Calculated properties

HSEsol run on N₃O₁₆Zr₄P₂HF₁₀ (P1) finished: calculated band-gap energy = 4.23 eV
r²SCAN run on Co2NbSi (Cmcm) finished: calculated band-gap energy = 0.00 eV
HSE run on ZnHg₂Te₃ (Cc) finished: calculated band-gap energy = 0.66 eV
r²SCAN run on PbNaCs₄NS₃ (P-1) finished: calculated band-gap energy = 0.00 eV
G0W0 with spin-orbit coupling run on MgKSb (P4/nmm) finished: calculated band-gap energy = 2.28 eV
HSE run on bismuth phosphate (P2₁3) finished: calculated band-gap energy = 6.13 eV; vs experimental value: BiPO4 (phase not stated): band gap = 3.7 eV
HSE run on In₅As₁₁O₂₄ (C2) finished: calculated band-gap energy = 4.26 eV
r2SCAN+U+rVV10 run on VAuCl₆ (Cmcm) finished: calculated band-gap energy = 0.00 eV
r2SCAN+rVV10 run on Hf2SnO6 (P42/mnm) finished: calculated band-gap energy = 3.59 eV
r²SCAN run on TaYSrBaO₆ (P4₂/n) finished: calculated band-gap energy = 4.18 eV
r²SCAN run on RuCo₃Sc₂ (R-3m) finished: calculated band-gap energy = 0.00 eV
HSE run on Na2Mn2S3 (C2/c) finished: calculated band-gap energy = 3.45 eV
HSE run on cubic antiperovskite Mg₃SbN finished: calculated band-gap energy = 1.43 eV; vs experimental value: Mg3SbN (Pm-3m): smallest direct gap = 1.3 eV (film, 295 K, optical absorption onset)
HSE run on Ge₂TcO₆ (P-31m) finished: calculated band-gap energy = 2.77 eV
r²SCAN run on TlOsO3 (P-31c) finished: calculated band-gap energy = 1.12 eV
r2SCAN+U run on FeLiGeO₄ (Pc) finished: calculated band-gap energy = 3.43 eV
r²SCAN run on Zr₅O₃ (I4/mmm) finished: calculated band-gap energy = 0.00 eV
GW (G₀W₀@r2SCAN) run on petzite AuAg₃Te₂, start: r²SCAN finished: calculated band-gap energy = 0.65 eV; vs experimental value: band gap = 0.58 eV (cubic petzite, powder, 300 K, UV-Vis-NIR diffuse reflectance)
r²SCAN run on InYN₂ (Pmn2₁) finished: calculated band-gap energy = 0.00 eV
DD-RSH-CAM with spin-orbit coupling run on BaTe₂O₇ (Cmcm) finished: calculated band-gap energy = 4.28 eV
HSE run on Cu₃Te₄Cl₄ (Cmce) finished: calculated band-gap energy = 1.10 eV
HSE run on Bi₂Au₃K₃ (R-3m) finished: calculated band-gap energy = 1.20 eV
HSEsol run on stannite copper cobalt germanium sulfide finished: calculated band-gap energy = 1.97 eV
HSE run on NiMgH₂ (P4/mmm) finished: calculated band-gap energy = 0.00 eV